crystal; space group; system; experimental value; theory; remark; result
tetragonal As4 Mg1 Sn2 Zn1; I-4; -; -; MACE-MPA-0 (machine-learned potential); without LO-TO splitting; top optical phonon 302 cm⁻¹
HfO2; Pca21; -; HfO2 (P21/c): volume 11.53 Å³/atom (diffraction); r2SCAN; -; volume 11 Å³ per atom
cubic In1 La1 Ni4; F-43m; -; -; MACE-MPA-0 (machine-learned potential); -; energy of formation -0.3 eV per atom
monoclinic Ba1 Ca2 Pb3 S6; C2/m; -; -; r2SCAN; -; "lowest optical phonon at the zone centre (negative if imaginary) 38.85 cm⁻¹; mean electronic relative permittivity 6.745; long-wavelength refractive index (mean over directions) 2.597"
trigonal Rb4 S1 Se3; P3m1; -; -; LDA; -; "elastic constant C13 11.15 GPa; elastic constant C33 16.88 GPa; elastic constant C44 11.98 GPa; Poisson's ratio (Hill average) 0.285; longitudinal speed of sound in a polycrystal 2.823 km/s; transverse speed of sound in a polycrystal 1.549 km/s"
tetragonal Al4 As2 N1 Sb1; I-4; -; -; r2SCAN; -; mean electron mass 0.16 electron masses
pyrite-type RuS2; Pa-3; at 3 GPa; "RuS2 (C2 (pyrite type), Pa-3) at ambient pressure: a = 5.57 Å; RuS2 (laurite, Pa-3) at ambient pressure: density 6.26 g/cm³ (298 K, X-ray cell volume)"; r2SCAN; -; "lattice constant a 5.600 Å; density 6.247 g/cm³; mean distance to the nearest neighbour 2.229 Å; shortest distance from Ru to its first shell of neighbours 2.347 Å; longest distance from Ru to its first shell of neighbours 2.347 Å; change in volume -1.572 %"
AgBi3O6; P2/m; -; -; r2SCAN-L; -; volume 15 Å³ per atom
cubic Ag2 H6 Ir1 Na1; Fm-3m; -; -; PBEsol; -; calculated band gap 2.6 eV
Ca3N2; P-3m1; -1.2% biaxial strain in the (10-10) plane; unstrained Ca3N2 (α, anti-bixbyite, Ia-3): band gap 1.55 eV; SOGGA; -; calculated smallest direct gap 2.098 eV
Mg2RhAl3; R-3m; -; -; PBEsol; -; volume 17 Å³ per atom
B2 CoSi; -; +1% uniaxial deformation along [001]; -; PBEsol+SOC; -; "density of states within about 0.2 eV of the Fermi level 0.875 states/eV per atom; largest spin moment on one atom 0.464 μB; largest orbital moment on one atom, in size 0.013 μB"
orthorhombic As1 Au1 Na1 Rb1; Ama2; -; -; r2SCAN; -; energy of formation -0.5 eV per atom
orthorhombic CdP2; -; -; volume 23.07 Å³/atom (diffraction); r2SCAN; -; volume 23 Å³ per atom
alpha-B; R-3m; +0.75% uniaxial deformation along [11-20]; unstrained B (phase not stated): band gap 1.56 eV; HSE06; -; calculated band gap 2.2 eV
monoclinic Al1 Cu1 Y1; C2/m; fixed YCuZn cell; -; HSEsol; -; density of states within about 0.2 eV of the Fermi level 0.477 states/eV per atom
rhombohedral Cd7 S2 Se3 Te2; R3m; -; -; Stillinger-Weber (force field); -; "elastic constant C44 26.80 GPa; Poisson's ratio (Hill average) 0.266; longitudinal speed of sound in a polycrystal 3.963 km/s; transverse speed of sound in a polycrystal 2.237 km/s; elastic Debye temperature 242.6 K"
B2 RuAl; -; biaxial ε_∥ = -0.5%, (110) plane; unstrained RuAl (Pm-3m): volume 13.39 Å³/atom (diffraction); r2SCAN; -; volume 13 Å³ per atom
orthorhombic Ge3 O8 Sn1; Pmmm; -; -; PET-OMAD-S (machine-learned potential); -; "shear modulus (Hill average) 99.40 GPa; Young's modulus (Hill average) 257.9 GPa; Poisson's ratio (Hill average) 0.297; longitudinal speed of sound in a polycrystal 7.369 km/s; transverse speed of sound in a polycrystal 3.959 km/s; elastic Debye temperature 608.1 K"
A7 Sb; -; +1% biaxial strain parallel to (11-20), zero out-of-plane strain; -; HSE06; -; lowest optical phonon at the zone centre (negative if imaginary) 128.2 cm⁻¹
tetragonal F; I4/m; at 2 GPa; -; PBEsol+D3(BJ); without LO-TO splitting; top optical phonon 921 cm⁻¹
cubic Al1 Mo1 Ti2; Fm-3m; -; -; MVS; -; "density of states within about 0.2 eV of the Fermi level 0.654 states/eV per atom; mean Fermi velocity 3.430 10⁵ m/s"
rhombohedral Ge8 Si5 Sn3; R3m; -; -; HSE06; -; calculated smallest direct gap 0.319 eV
rhombohedral Cd1 Pb3 S5 Sn1; R3m; -; -; PET-OMat-S (machine-learned potential); -; bulk modulus 56 GPa